DFT results

Calculations on HfPtTe<sub>4</sub> (P2/m, no. 10) with r²SCAN+D3(BJ) yield a volume per atom of 29 Å³ per atom. With HSEsol, we obtain for Ga4P2AsSb (Cm) a calculated electronic band gap of 0.8 eV. Calculations on Ag<sub>3</sub>Zn<sub>2</sub> (R-3m, no. 166) with PET-MAD-S 1.6 (machine-learned potential) yield a G<sub>H</sub> of 24.64 GPa, a Young's modulus (Voigt–Reuss–Hill average) of 67.53 GPa, an elastic constant C<sub>11</sub> of 123.2 GPa, an elastic constant C<sub>12</sub> of 74.89 GPa, an elastic constant C<sub>13</sub> of 58.51 GPa and an elastic constant C<sub>33</sub> of 152.6 GPa. Calculations on Hf2Nb2CrN5 (I4/mmm) (+2.4% biaxial strain in the (001) plane) with PBEsol yield a volume per atom of 11 Å³ per atom. With PBEsol, we obtain for Cu<sub>2</sub>In<sub>2</sub>SeS<sub>3</sub> (C2, no. 5) an E<sub>form</sub> of -0.5 eV per atom. With LDA, we obtain for Ni<sub>3</sub>Ag<sub>3</sub>Al<sub>2</sub> (Pmm2, no. 25) (-2% biaxial strain in the (001) plane) a calculated electronic band gap of 0.0 eV. With MACE-MPA-0 (machine-learned potential), we obtain for a two-dimensional crystal of NbSe<sub>2</sub> (+1% uniaxial strain in its plane, at right angles to a shortest lattice vector) a min. optical phonon freq. at Γ (imag. as negative) of 110.8 1/cm. Calculations on Hf<sub>3</sub>RuN<sub>2</sub> (Cc, no. 9) with PBE yield a density of 12.97 g cm⁻³, an average distance from each atom to its closest neighbor of 2.167 Å, a cell parameter a of 6.263 Å, a lattice constant b of 10.90 Å, a cell length c of 5.840 Å and a ∠(a, c) of the conventional cell of 121.4 deg. With PBE, we obtain for Lu<sub>2</sub>ZnS<sub>4</sub> (Fd-3m, no. 227) (on the lattice of Lu2CdS4) an elastic constant C<sub>44</sub> of 33.43 GPa, a VRH Poisson's ratio of 0.241, a longitudinal wave velocity of the polycrystalline aggregate of 4.129 km/s, a transverse sound velocity v<sub>t</sub> of the polycrystalline aggregate of 2.411 km/s and an elastic-constant Debye temperature T<sub>D</sub> of 274.1 K. Calculations on chalcopyrite AgInS<sub>2</sub> with optB88-vdW (remark: without LO-TO splitting) yield a highest-frequency Γ mode without LO–TO splitting of 303 1/cm. Calculations on TlPb (R-3m, no. 166) with PBEsol yield a volume per atom of 29 Å³ per atom. Calculations on YCo5 (P6/mmm) with LDA (VWN) yield an electronic density of states near the Fermi level (within about 0.2 eV) of 1.696 states/eV per atom, a near-E<sub>F</sub> spin polarization of -68.46 % and a highest spin moment of any atom of 1.421 μB. In the lab, it shows an ordered moment of 1.72 μB (CaCu5 type, for Co, 3g site, neutron diffraction). With r2SCAN, we obtain for B<sub>3</sub>NAs<sub>2</sub> (Imm2, no. 44) an electron effective mass of 0.36 mₑ. Calculations on Y<sub>3</sub>CeO<sub>4</sub> (Amm2, no. 38) (at 15 GPa) with PBE (remark: doubtful) yield a net spin moment of 0.1 μB/atom. With SevenNet-l3i5 (machine-learned potential), we obtain for YPd<sub>3</sub>N<sub>2</sub>I<sub>2</sub> (Cc, no. 9) (-4.5% biaxial strain in the (001) plane) a volume per atom of 22 Å³ per atom. Calculations on BaSrZr2O6 (R3m) (+1.5% biaxial strain in the (0001) plane) with PBEsol yield a m<sub>h</sub>* (harmonic average over directions) of 1.319 mₑ, an E<sub>strained</sub> − E<sub>unstrained</sub> of 5.416 meV/atom and a mean biaxial stress (tension positive) of 4.186 GPa. With MACE-MPA-0 (machine-learned potential), we obtain for NbCo (Pm-3m) (+0.5% uniaxial strain along [111]) a volume per atom of 15 Å³ per atom. Calculations on KIn<sub>2</sub>CAs (P4mm, no. 99) with PET-OMat-S (machine-learned potential) yield a G<sub>H</sub> of 7.78 GPa, a Young's modulus (Voigt–Reuss–Hill average) of 21.36 GPa, an elastic constant C<sub>11</sub> of 40.87 GPa, an elastic constant C<sub>12</sub> of 37.47 GPa, an elastic constant C<sub>13</sub> of 18.90 GPa and an elastic constant C<sub>33</sub> of 31.70 GPa. With HSE06@PBE, we obtain for β-SbO<sub>2</sub> (C2/c, no. 15) (-1.5% uniaxial strain along [100]) a calculated smallest direct gap of 3.407 eV. Experiment gives unstrained SbO2 (Pna21) a band gap of 3.26 eV (powder, UV-vis absorption at room temperature). With MACE-MPA-0 (machine-learned potential), we obtain for TiMoCN (P3m1, no. 156) an E<sub>form</sub> of -0.6 eV per atom. With PBE+D3(BJ), we obtain for Mo<sub>4</sub>S<sub>3</sub>Se<sub>5</sub> (Pm, no. 6) (+1% uniaxial strain along [100]) a volume per atom of 19 Å³ per atom. With PBEsol, we obtain for AgSe (F-43m, no. 216) an electronic density of states near the Fermi level (within about 0.2 eV) of 0.853 states/eV per atom and a Fermi velocity averaged over the Fermi surface of 5.252 10⁵ m/s. Calculations on alpha-Mg (-2.4% biaxial strain in the (11-20) plane, other dimensions held) with EAM (force field) (remark: without LO-TO splitting) yield a highest-frequency Γ mode without LO–TO splitting of 356 1/cm. Experimentally, unstrained Mg (hcp, P63/mmc) has a highest zone-centre phonon of 7.23 THz (290 K, Γ3+ mode, from force-constant fit to measured phonon data). Calculations on BaMnSn2 (I4/mmm) with PBEsol yield an electronic density of states near the Fermi level (within about 0.2 eV) of 0.827 states/eV per atom and a highest spin moment of any atom of 3.354 μB.